Calculated properties

Measurements on unstrained I2Mn (CdI2 type, P-3m1) find an ordered moment of 4.6 μB (for Mn, helimagnetic phase). With SCAN, we obtain for I<sub>2</sub>Mn [C2/m] (+0.8% uniaxial strain along [010]) a maximum site-projected spin moment of 4.454 Bohr magnetons. Experiment gives Cr2MnO4 (Fd-3m) a volume of 10.72 Å³/atom (diffraction). With PET-OMat-S (machine-learned potential), we obtain for spinel Cr<sub>2</sub>MnO<sub>4</sub> a volume per atom of 11.4 A^3/atom. Calculations on Cd<sub>2</sub>GeN<sub>4</sub>Si [P2<sub>1</sub>] with PBE+D3(BJ) yield a hole conductivity effective mass (directional harmonic mean) of 1.132 m0. Calculations on AlAsBiIn [R3m] with DFT (PBEsol) yield a formation energy from the elements of -0.08 eV atom⁻¹. Experimentally, S (amorphous, glassy) has a Poisson's ratio of 0.379 (273 K). With DFT (PBE), we obtain for S [P3<sub>1</sub>21] an elastic constant C<sub>33</sub> of 90.71 GPa, an elastic constant C<sub>44</sub> of 0.69 GPa and a Hill-averaged Poisson ratio of 0.254. With PW91, we obtain for O<sub>5</sub>Ti<sub>4</sub> [I4/m] (at 3 GPa) a mean density of states in a window of roughly ±0.2 eV centred on E<sub>F</sub> of 0.435 states/eV per atom. Calculations on Mn2P2S3Se3 [R3] (+1% biaxial strain in the (0001) plane, other dimensions held) with hybrid DFT (HSE06) yield a net magnetization of 0.00 μ_B/atom. Calculations on NiPtSi [P6<sub>3</sub>/mmc] with optB88-vdW (remark: doubtful: it relaxed to a cell whose proportions differ from the given one's by over 8%) yield a volume per atom of 13.1 A^3/atom. Calculations on Bi<sub>2</sub>SbTe<sub>3</sub> [P-3m1] with DFT (PBEsol) yield a frequency of the lowest Γ-point optical mode (negative values denote imaginary frequencies) of 56.59 cm-1. With DFT (r2SCAN), we obtain for AlBN<sub>2</sub> [Amm2] a calculated E<sub>g</sub> of 3.03 eV. When unstrained PbI2 (P-3m1) is measured, the band gap is 2.6 eV (300 K). Calculations on 2H-PbI2 [P-3m1] (-1.5% biaxial strain in the (0001) plane) with PBE0 yield a calculated direct band gap of 3.569 eV. Measurements on Te (trigonal) find a band gap of 0.33 eV (thermal gap). Calculations on Te [P3<sub>2</sub>21] with PBEsol+D3(BJ) (remark: doubtful: the gap is so narrow that the bands may be crossed or inverted) yield a calculated E<sub>g</sub> of 0.14 eV. Calculations on O<sub>8</sub>Si<sub>3</sub>Sn [C2] (at 6 GPa) with DFT (PBEsol) yield a volume per atom of 12.0 A^3/atom. Experiment gives BN (hexagonal (layered), P63/mmc) a smallest direct gap of 6.42 eV (film, 300 K, photocurrent excitation spectroscopy). With GW (G0W0 from LDA), we obtain for BN [P6<sub>3</sub>/mmc] (started as NiAs type) a calculated direct band gap of 5.888 eV. With DFT (PBE), we obtain for Al3AsSb2 [P3m1] (+3% uniaxial strain along [11-20]) a ⟨ε<sub>⊥</sub>⟩ of -0.724 %. Calculations on O<sub>2</sub>PdZn [Pmna] (+2% biaxial strain in the (010) plane, other dimensions held) with DFT (PBE) yield a calculated E<sub>g</sub> of 0.88 eV. Calculations on GeHf<sub>3</sub>O<sub>8</sub> [Cmmm] (at 12 GPa) with LAK (remark: doubtful) yield a hole conductivity effective mass (directional harmonic mean) of 0.871 m0. Calculations on a sheet of W2Se3S with hybrid DFT (HSE06) yield a calculated E<sub>g</sub> of 2.14 eV. Calculations on In<sub>4</sub>Pt [Im-3m] with DFT (PBEsol) yield a G<sub>VRH</sub> of 31.94 GPa, an isotropic Young's modulus in the Voigt–Reuss–Hill (VRH) scheme of 83.17 GPa, an elastic constant C<sub>11</sub> of 105.6 GPa, an elastic constant C<sub>12</sub> of 52.15 GPa, an elastic constant C<sub>44</sub> of 35.98 GPa and an isotropically averaged Drude plasma energy of 7.581 eV. Calculations on GeSi<sub>5</sub> [P31m] (on the lattice of SnSi5) with GFN1-xTB (tight binding) yield a frequency of the lowest Γ-point optical mode (negative values denote imaginary frequencies) of 85.10 cm-1. With Stillinger-Weber (force field), we obtain for Cd<sub>3</sub>Hg<sub>3</sub>Se<sub>8</sub>Zn<sub>2</sub> [Cmm2] a K<sub>0</sub> of 56 GPa. With DFT (PBE), we obtain for a freestanding sheet of MoSe<sub>4</sub>W (+2.4% uniaxial strain in its plane, at right angles to a shortest lattice vector) a calculated direct band gap of 1.490 eV. With PBE+D3(BJ), we obtain for BiSbSe<sub>2</sub>Te [R3m] (-1.5% biaxial strain in the (0001) plane) a volume per atom of 28.5 A^3/atom. Calculations on Hf<sub>2</sub>N<sub>6</sub>VZr<sub>3</sub> [P3m1] with DFT (LDA) yield a mean density of states in a window of roughly ±0.4 eV centred on E<sub>F</sub> of 0.391 states/eV per atom.